Computed values

* intermetallic TaW3Ir4Pt4 (10-1) surface (space group C2/m): r2SCAN WF 5.18 eV
* cesium platinum telluride (CsPt6Te2) (space group P4/mmm): r2SCAN+rVV10 formation enthalpy -0.22 eV atom⁻¹
* Mg2SiO4 (space group Imma): HSE06 volume per atom 9.7 Å³/atom; vs expt.: Mg2SiO4 (Pnma): volume = 10.37 Å³/atom (diffraction)
* CuGa2O3(OH) (space group Pmn21): r2SCAN+D4 bulk modulus K 147 GPa
* MgZnGaSbN4 (space group Pc): r2SCAN+rVV10 calculated bandgap 1.66 eV
* TiNb(PO4)3 (space group R3c): HSE06 volume per atom 13.9 Å³/atom
* CsTaAs2 (space group I-42d): r2SCAN+rVV10 formation enthalpy -0.35 eV atom⁻¹
* Ba2MgS3 (space group Pnma), (101) surface: r2SCAN+rVV10 surface energy γ 0.70 J/m2
* pyrite-type SnO2 (201) surface: r2SCAN surface energy γ 1.49 J/m2
* indium tungsten oxide (In2WO4) (space group Fd-3m): r2SCAN volume per atom 18.6 Å³/atom
* strontium iron copper arsenide (Sr2Fe3CuAs4) (space group P42/mcm), (113) facet: r2SCAN surface energy γ 0.65 J/m2
* CdB2O4 (100) surface (space group I-4): r2SCAN surface energy γ 0.71 J/m2